Computed values

spinel CdIn2O4 (Fd-3m) by HSE06 → theoretical band gap 2.53 eV
AgIrBr2F4 (P-1) by r2SCAN → theoretical band gap with spin-orbit coupling 0.00 eV
RbLi4Ag3F12 (Im-3) by r2SCAN → absorption of a small sphere in water (400 to 700 nm) 2.2 μm²/μm³, absorption of a small sphere in water (700 to 1350 nm) 0.15 μm²/μm³
NaPb2NpO6 (P21/c) by r2SCAN → mean Bader charge (Na) 0.89 e, mean Bader charge (Pb) 1.41 e, mean Bader charge (Np) 2.87 e, mean Bader charge (O) -1.10 e
Cs3K2OsO6 (C2/m) by r2SCAN → field gradient Vzz (K) 4.14 ×10²¹ V/m², field gradient's asymmetry (K) 0.16, quadrupole coupling size (K) 6.04 MHz, highest NQR line (K) 3.03 MHz
C5H9N5S (P21/c) by r2SCAN+rVV10 → volume 8.8 Å³ per atom [experiment: volume 9.12 Å³/atom (120 K, diffraction)]
Ca2LaAlN (P4/mmm) by r2SCAN → energy of formation -0.74 eV per atom
BaMoCl6 (R-3) by r2SCAN+U+rVV10 → effective density of valence states at 300 K 2.1e+20 per cm³, distance to the next valence band of its spin 0.11 eV, distance to the valence top of the other spin 0.70 eV
ScAgAl2 (P4/mmm) by r2SCAN → interband ε2 (0.5 eV) 29, interband ε2 (0.75 eV) 43, interband ε2 (1 eV) 31, interband ε2 (1.25 eV) 20, interband ε2 (1.5 eV) 17, interband ε2 (2 eV) 18
CsNa3Sr4Cl12 (Im-3) by r2SCAN+rVV10 → mean electron mass 0.44 electron masses
Cs3NaGe4 (Cmcm) by r2SCAN → mean Bader basin volume (Cs) 41.3 Å³, mean Bader basin volume (Na) 10.8 Å³, mean Bader basin volume (Ge) 38.6 Å³
Zr3CuN (Cmcm) by r2SCAN → elastic constant (C44) 61.1 GPa, elastic constant (C55) 84.6 GPa, elastic constant (C66) 64.5 GPa
K2NaO(NO2) (I4cm) by HSE06 → theoretical least direct gap 1.89 eV, theoretical band gap with spin-orbit coupling 1.84 eV
Rb2OsCl5F (I4mm) by r2SCAN+rVV10 → mean Bader basin volume (Rb) 26.8 Å³, mean Bader basin volume (Os) 13.3 Å³, mean Bader basin volume (Cl) 29.0 Å³, mean Bader basin volume (F) 18.1 Å³
Ba4PtAu2 (C2/m) by r2SCAN → shear modulus 8.9 GPa, Young's modulus 23.7 GPa, Poisson ratio 0.33, density 6.69 g/cm³, hydrostatic bulk modulus 23.5 GPa, universal anisotropy index 1.1
Ge (P42/mnm) by r2SCAN → electrons per atom (filled shells, Ge 4s) 1.3, band centre from the valence band top (filled shells, Ge 4s) -8.36 eV, electrons per atom (filled shells, Ge 4p) 2.7, band centre from the valence band top (filled shells, Ge 4p) -2.85 eV